## rhombohedral Bi2TeSe2 [R3m], pH: 1
a Pourbaix diagram (r²SCAN+rVV10, with tabulated energies of ions and oxides) results
driving force to decompose in water at pH 1 and −0.7 V: 0.58 eV per atom
share of its atoms other than O and H that dissolve or leave as gas at pH 1 and −0.7 V: 60 %
volume of the solids with oxygen that it turns into at pH 1 and −0.7 V, over its own: 0.00